{"formula": "Cd2Sn2S3Te", "sg": "P3m1", "xc": "PET-OMat-S (machine-learned potential)", "remark": "without LO-TO splitting", "maximum zone-center phonon frequency (no LO-TO splitting) [cm^-1]": 235}
{"formula": "TaSiC2", "sg": "P63mc", "xc": "PBEsol", "remark": "without LO-TO splitting", "maximum zone-center phonon frequency (no LO-TO splitting) [cm^-1]": 727}
{"formula": "gallium orthoniobate", "sg": "P21/c", "xc": "SevenNet-l3i5 (machine-learned potential)", "remark": "without LO-TO splitting", "maximum zone-center phonon frequency (no LO-TO splitting) [cm^-1]": 711}
{"formula": "platinum(IV) selenide", "case": "free-standing 2D crystal, +0.75% biaxial strain in its plane", "xc": "PBEsol", "remark": "without LO-TO splitting", "maximum zone-center phonon frequency (no LO-TO splitting) [cm^-1]": 230}
{"formula": "γ-Si3N4", "sg": "Fd-3m", "xc": "PBEsol", "remark": "without LO-TO splitting", "maximum zone-center phonon frequency (no LO-TO splitting) [cm^-1]": 954, "experimental value": "Si3N4 (beta, P63/m): highest zone-centre phonon 1045 cm⁻¹ (ceramic, 300 K, micro-Raman)"}
{"formula": "Ba2NBr", "sg": "R-3m", "xc": "PBEsol", "remark": "without LO-TO splitting", "maximum zone-center phonon frequency (no LO-TO splitting) [cm^-1]": 347}
{"formula": "TiWO5", "sg": "I4mm", "xc": "PET-OMat-S (machine-learned potential)", "remark": "without LO-TO splitting", "maximum zone-center phonon frequency (no LO-TO splitting) [cm^-1]": 977}
{"formula": "hcp Ag", "sg": "P63/mmc", "case": "-3.6% biaxial strain in the (0001) plane, other dimensions held", "xc": "PET-OMAD-S (machine-learned potential)", "remark": "without LO-TO splitting", "maximum zone-center phonon frequency (no LO-TO splitting) [cm^-1]": 195}
{"formula": "TaSe2", "case": "sheet, +1.5% uniaxial strain along a shortest lattice vector, other dimensions held", "xc": "PBEsol", "remark": "without LO-TO splitting", "maximum zone-center phonon frequency (no LO-TO splitting) [cm^-1]": 255}
{"formula": "TaPtS4", "case": "free-standing 2D crystal", "xc": "r²SCAN", "remark": "without LO-TO splitting", "maximum zone-center phonon frequency (no LO-TO splitting) [cm^-1]": 338}
{"formula": "lithium niobite (LiNbO2)", "case": "+2% biaxial strain in the (0001) plane", "xc": "MACE-MPA-0 (machine-learned potential)", "remark": "without LO-TO splitting", "maximum zone-center phonon frequency (no LO-TO splitting) [cm^-1]": 511}
{"formula": "Ba2PCl", "sg": "R-3m", "xc": "LDA", "remark": "without LO-TO splitting", "maximum zone-center phonon frequency (no LO-TO splitting) [cm^-1]": 224}